PET-OMat-S (machine-learned potential) gives Al$_2$NiPt (#31) a bulk modulus of 147 GPa.
PET-OMat-S (machine-learned potential) predicts that Cl incorporated on the Se sublattice (Cl$_{Se}$) in ordered ZnS$_{0.75}$Se$_{0.25}$ (#38) (1 out of 4) has a substitution energy of 0.21 eV.
DFT-PBEsol gives an isolated sheet of Sb2SSeTe a calculated widest gap near the Fermi level of 0.645 eV and a calculated gap between filled and empty levels of 0.645 eV.
PET-OMAD-S+D3(BJ) (machine-learned potential) predicts that γ-diindium trisulfide has a volume of 21.2 Å³ per atom. In experiments on In2S3 (R-3c), the volume is 21.83 Å³/atom (diffraction).
DFT (r2SCAN) predicts that the (001) surface of B19 TiPt (Pmma) (9.6 Å film) has a density of states within about 0.2 eV of the Fermi level of 0.984 states/eV per atom.
DFT-PBEsol gives a (100)-oriented surface of Li$_2$HfO$_3$ (lithium metahafnate) (#12) (slab thickness = 14.0 Å) an ionization potential of 6.01 eV.
DFT-PBEsol predicts that the (010) Co$_5$Ir surface (#65) (slab thickness = 10.5 Å) has a work function of 4.72 eV.
DFT (r2SCAN) gives In4Se3S (C2/m) a calculated smallest direct gap of 0.975 eV.
DFT (LDA) predicts that a neutral Mo vacancy (site 4 of 5) in W3Mo5N8 (Pm) (32-atom cell, from the pure elements) has a defect formation energy of 1.00 eV.
DFT-PBEsol gives a (11$\bar{2}$0)-oriented surface of millerite (nickel sulphide) (#160) (slab thickness = 18.8 Å) a work function of 5.24 eV.
DFT-PBEsol gives La substituting for Th in ThTiB4 (Cmmm) (1 in 4) a density of states within about 0.4 eV of the Fermi level of 0.379 states/eV per atom.
rVV10 predicts that a sheet of Cd2AsPSe6 (R3) (1 layer) (remark: doubtful) has an ionization potential of 5.89 eV.
RPBE gives BiSi$_3$ (#229) (remark: doubtful: it includes the strain energy of another functional's geometry) an energy of mixing from Si and Bi in the Pm-3m structure of 301.6 meV/atom.
HSE03 predicts that Sb incorporated on the Ge sublattice (Sb$_{Ge}$) (site 2 of 3) in ordered Ge$_{1.5}$Si$_{1.5}$N$_4$ (#6) (1 out of 6) has a calculated widest gap near the Fermi level of 1.865 eV, a calculated gap between filled and empty levels of 0.709 eV, a net spin moment of the cell of 0.997 μB and a largest spin moment on one atom of 0.217 μB.
DFT-PBE gives the (010) surface of Ni3P2Cl2 (C2/m) (6.3 Å film) a work function of 5.52 eV.
DFT-PBEsol predicts that neutral N in an interstitial position (N$_{i}$) in ThCr2Si2-type Rh$_2$BaAs$_2$ (#139) (25-atom supercell, referenced to the pure elements) has a defect formation energy of 1.68 eV.
r2SCAN+rVV10 gives a sheet of BiSbS3 (C2/m) (2 layers) an ionization potential of 6.28 eV.
DFT-PBEsol predicts that the (110) Hf$_3$CN$_2$ surface (#139) (slab thickness = 11.4 Å) (remark: doubtful: it includes the strain energy of another functional's geometry) has a surface energy of 1.85 J/m².
DFT (LDA) predicts that a neutral N-site vacancy (V$_{N}$) (site 8 of 8) in SnGe$_3$Si$_2$N$_8$ (#6) (28-atom supercell, referenced to the pure elements) (remark: doubtful: it includes the strain energy of another functional's geometry) has a defect formation energy of 2.66 eV.
DFT-PBE gives the (110) surface of L10 PtFe (P4/mmm) (5.7 Å film) a net moment of 1.75 μB per atom.
optB88-vdW gives the (11$\bar{2}$0) AgCo surface (#187) (slab thickness = 9.2 Å) a work function of 4.27 eV.
DFT-PBE gives the (10-10) surface of TiTaN2 (P-3m1) (7.6 Å film) a density of states within about 0.2 eV of the Fermi level of 0.549 states/eV per atom.
DFT (r2SCAN) gives a (010)-oriented surface of NiAl$_3$ (nickel trialuminide) (#11) (slab thickness = 8.6 Å) a work function of 4.32 eV.
DFT-PBE predicts that a neutral Se-on-Te antisite (next to 1 Ti and 2 Zr) in a sheet of ZrTiSe2Te2 (36-atom cell) has a height between the outermost atoms of 3.388 Å, a mean outward shift of the defect site's first shell of neighbours of -0.038 Å and a largest shift of a host atom of 0.054 Å.